Computed values

formula, space group, system, functional, remark, result, experimental value
barite-type lead sulfate, -, -, HSE06, -, lattice parameter a 8.521 Å; unit-cell parameter b 5.488 Å; length of lattice vector c 7.073 Å, "a = 8.48 Å (synchrotron powder XRD, on the paper's own axes)"
yttrium tritelluride, Cmcm, -, r²SCAN+rVV10, -, longitudinal acoustic velocity (v_L) 3.48 km s⁻¹; transverse sound velocity 1.94 km s⁻¹; Debye temperature 198 K, "Debye temperature = 183.8 K (single crystal, calorimetric, relaxation calorimetry)"
thorium oxyselenide, P4/nmm, -, rVV10, -, heat of formation -3.0 eV/atom, -
rock-salt EuS, Fm-3m, -, r²SCAN+D4, without LO-TO splitting, top zone-centre optical mode 201 1/cm, "zone-centre TO phonon = 178.4 cm⁻¹ (cubic, IR measurement)"
pyrite-type platinum diantimonide, -, -, r²SCAN+D3, -, calculated band-gap energy 0.0 eV, band gap = 0.11 eV (10 K)
rutile osmium dioxide, -, -, rev-vdW-DF2, -, volume 11 A^3/atom, volume = 10.75 Å³/atom (diffraction)
cubic perovskite potassium tantalate, -, geometry optimized with r2SCAN, PBE0, -, calculated band-gap energy 4.3 eV, band gap = 3.6 eV (n-type)
Cr₂ZnSe₄, Fd3̄m, -, vdW-DF2, -, heat of formation -0.6 eV/atom, -
rutile TiO2, P42/mnm, -, r²SCAN0, -, lattice parameter a 4.557 Å; length of lattice vector c 2.940 Å, "a = 4.592 Å (rutile, ceramic, XRD)"
CdGdCsSe₃, Cmcm, -, vdW-DF3-opt2, -, calculated band-gap energy 1.4 eV, "band gap = 2.54 eV (single crystal, (001) face)"
paraelectric cesium dihydrogen phosphate, -, -, r²SCAN0, -, volume 14 A^3/atom, volume = 14.67 Å³/atom (diffraction)
Ni2ZrAl, Fm-3m, -, r2SCAN, -, cohesion energy 5.25 eV/atom, -
titanium tetrabromide, Pa3̄, -, B3LYP, it relaxed far from the starting structure, calculated minimum direct band gap 4.54 eV, -
O3-VLiO₂, -, -, HSE06+D3, -, heat of formation -2.6 eV/atom, -
niobium tin carbide MAX phase, -, -, r2SCAN, -, heat of formation -0.5 eV/atom, -
Ba2NiWO6, Fm-3m, -, BEEF-vdW, -, μ_spin(Ni) 1.59 Bohr magnetons, "ordered moment = 2.3 μB (perovskite, for Ni, neutron diffraction)"
paratellurite (tellurium dioxide), -, -, r²SCAN+D3, -, heat of formation -1.1 eV/atom, formation enthalpy = -325.5 kJ/mol (298 K)
chalcopyrite lithium indium telluride, -, -, vdW-DF3-opt2, -, lattice parameter a 6.467 Å; length of lattice vector c 12.698 Å, "a = 6.419, c = 12.486 Å (tetragonal)"
monoclinic perovskite bismuth manganite, C2/c, -, revPBE, -, magnetization M 0.8 μB/atom, saturation moment per atom = 0.72 μB (monoclinic perovskite)
molybdenum tribromide, Pmmn, -, r²SCANh, -, μ_spin(Mo) 2.07 Bohr magnetons, -
IrSb3, Im-3, -, HSE06, -, volume 25 A^3/atom, volume = 24.73 Å³/atom (diffraction)
LaRh, Cmcm, -, PBE, -, lattice parameter a 3.994 Å; unit-cell parameter b 11.410 Å; length of lattice vector c 4.197 Å, -
antifluorite potassium selenide, -, -, LAK, -, volume 37 A^3/atom, volume = 37.69 Å³/atom (diffraction)
CsCl-type thallium bromide, -, -, vdW-DF-cx, without LO-TO splitting, top zone-centre optical mode 46 1/cm, zone-centre TO phonon = 43 cm⁻¹ (infrared reflectivity oscillator fit)
Li2B4O7, I41cd, -, r²SCAN+D4, -, heat of formation -2.6 eV/atom, "formation enthalpy = -3390 kJ/mol (298.15 K, National Bureau of Standards selected thermochemical value)"
B2 FeTi, -, -, r²SCANh, -, μ_spin(Ti) 1.22 Bohr magnetons; μ_spin(Fe) 2.57 Bohr magnetons, -
Cu₂La, P6/mmm, -, SCAN, -, lattice parameter a 4.279 Å; length of lattice vector c 3.856 Å, "a = 4.346, c = 3.807 Å (diffraction)"
B2 GaRh, -, -, HSE06, -, heat of formation -0.9 eV/atom, "formation enthalpy = -146.4 kJ/mol (powder, high-temperature direct synthesis calorimetry)"
rock-salt KBr, Fm-3m, -, r²SCANh, -, frequency of the q = 0 transverse optical mode 116 1/cm, zone-centre TO phonon = 110 cm⁻¹ (Raman scattering)
orthoferrite YFeO₃, -, -, revPBE+D3, the highest polar mode's, frequency of the q = 0 transverse optical mode 525 1/cm, -
tetragonal zirconium trialuminide, -, -, vdW-DF3-opt2, -, volume 17 A^3/atom, volume = 17.28 Å³/atom (diffraction)
sodium trihydrogen selenite, P2₁/c, -, SCAN, -, lattice parameter a 5.777 Å; unit-cell parameter b 4.785 Å; length of lattice vector c 11.556 Å; lattice parameter β 118.42 degrees, -